optB88-vdW predicts that Ba₃ZrOsO₇ (barium zirconium osmium oxide) (space group I4mm) (on the lattice of Sr3ZrOsO7) has a magnetization M of 0.0 Bohr magnetons per atom. When Li2IrGa (Fm-3m) is measured, the volume is 13.77 Å³/atom (diffraction). optB86b-vdW predicts that Li2IrGa (space group F-43m) has an average volume per atom of 13 Å³ per atom. PBEsol gives ordered Ta₀.₂₅Nb₀.₇₅As₀.₂₅P₀.₇₅ (space group Pmm2) (-0.75% uniaxial strain along [100]) an average volume per atom of 16 Å³ per atom. RPBE+D3 gives intermetallic HgIn (space group R3̄m) (-2.25% biaxial strain in the (0001) plane) a DOS within ~0.2 eV of E_F of 0.446 states/eV per atom and a mean Fermi velocity ⟨v_F⟩ of 12.20 10⁵ m/s. PBEsol+D3 gives PbZnI₄ (lead zinc iodide) (space group P3m1) a hole eff. mass (directional harmonic avg.) of 0.657 mₑ. PBE gives ordered MnSe₀.₇₅Te₀.₂₅ (space group Pmm2) (remark: doubtful) a ΔE_f of -0.3 eV atom⁻¹. PBE predicts that KInF₄ (potassium indium fluoride) (space group I4̄m2) has a calculated density of 3.510 g/cm³, a nearest-neighbor distance averaged over all atoms of 2.137 angstrom, an a of 7.930 angstrom, a c of 3.460 angstrom and an average In-site bond length (4 nearest neighbors) of 2.020 angstrom. Measurements on PtCo (phase not stated) find a Young's modulus of 196.13 GPa (tempered after quenching, partly ordered). PBEsol predicts that fct PtCo has a DOS within ~0.2 eV of E_F of 1.097 states/eV per atom, a mean Fermi velocity ⟨v_F⟩ of 3.960 10⁵ m/s, a spin polarization around the Fermi energy of -61.56 %, a Hill shear modulus of 126.3 GPa, an aggregate Young's modulus Y (VRH) of 324.6 GPa and a stiffness matrix element C11 of 485.8 GPa. PBEsol predicts that ordered Mg₀.₅Zn₀.₅SiN₂ (space group Pc) (+2.4% uniaxial strain along [010], other dimensions held) has a calculated smallest direct gap of 3.779 eV. Experiment gives Zn0.75Mg0.25S (alloy, P63mc) a band gap of 3.95 eV (film, 300 K, optical transmission). HSE06@PBE gives MgZn3S4 (space group Pmc21) a calculated band-gap energy of 3.6 eV. PBE gives ordered Ge₀.₅Sn₀.₅O₂ (space group P2₁/c) an average volume per atom of 11 Å³ per atom. PBE gives RbLiTa2O6 (space group Fm-3m) an average volume per atom of 13 Å³ per atom. r²SCAN+rVV10 predicts that intermetallic FePd₃Cu₃Al (space group P4̄m2) (+2.4% biaxial strain in the (001) plane) has a magnetization M of 0.5 Bohr magnetons per atom. PBE gives ordered Ge₀.₁₂₅Si₀.₈₇₅ (space group P4̄m2) (-3% biaxial strain in the (001) plane) an average volume per atom of 20 Å³ per atom. PBEsol gives Mn₃FeSi₄ (manganese iron silicide) (space group R3) (+1.5% shear strain between [1-100] and [0001]) a DOS within ~0.2 eV of E_F of 0.764 states/eV per atom, a spin polarization around the Fermi energy of -39.16 %, a maximum local spin moment of 0.838 μB, an E_strain of 1.110 meV/atom and a shearing stress (τ) of 2.123 GPa. PBE0 predicts that HfSiC2 (space group R3m) has a calculated band-gap energy of 2.7 eV.